HSE06 gives Ga2ZrSe4 (P-6m2) a V/N of 27 Å^3/atom.
r²SCAN predicts that NdYMgSiO6 (P21) has a V/N of 11 Å^3/atom.
r²SCAN+rVV10 predicts that tetragonal CsPd10Sn2Te4 (P4/mmm) has a V/N of 24 Å^3/atom.
r²SCAN predicts that tetragonal Ni10CuZn7TlTe2 (I4mm) has a V/N of 14 Å^3/atom.
r²SCAN gives Pd38Zn6As (Amm2) a V/N of 15 Å^3/atom.
r²SCAN predicts that tetragonal Y2Ir2Se (I4/mmm) has a V/N of 22 Å^3/atom.
r²SCAN predicts that tetragonal ScNbSi (I4/mmm) has a V/N of 18 Å^3/atom.
r²SCAN predicts that MgZr2N (P63/mmc) has a V/N of 18 Å^3/atom.
r²SCAN gives orthorhombic dipotassium ditungstate (K2W2O7) (P2_12_12) a V/N of 15 Å^3/atom. Experiment gives K2W2O7 (P21/c) a volume of 14.36 Å³/atom (diffraction).
r²SCAN+rVV10 predicts that cubic MgCdIn4Se4S4 (F-43m) has a V/N of 24 Å^3/atom.
r²SCAN+rVV10 gives KCl (F-43m) a V/N of 42 Å^3/atom. Measurements on KCl (Fm-3m) find a volume of 30.94 Å³/atom (diffraction).
r²SCAN gives LiMgOF (P4/mmm) a V/N of 9 Å^3/atom.